Simulation summary

[PBE+D3] zinc-blende mercury(II) telluride, at 3 GPa (remark: without LO-TO splitting): highest-frequency Γ mode without LO–TO splitting = 127 cm⁻¹; vs lab value: HgTe (zinc blende, F-43m): highest zone-centre phonon = 116 cm⁻¹ (film, 1.5 K, resonant Raman scattering)
[GGA-PBE] TiN (titanium(III) nitride) (space group Fm-3m), on the lattice of ZrN (remark: without LO-TO splitting): highest-frequency Γ mode without LO–TO splitting = 250 cm⁻¹